First-principles data

Within DFT-LDA, KO3At [R3c] (remark: doubtful) is found to have an average volume per atom of 16 Å^3/atom.
Within hybrid DFT (HSE06), diamond cubic elemental tin (+0.5% biaxial strain in the (110) plane) is found to have an average volume per atom of 35 Å^3/atom. When unstrained Sn (Fd-3m) is measured, the volume is 34.19 Å³/atom (diffraction).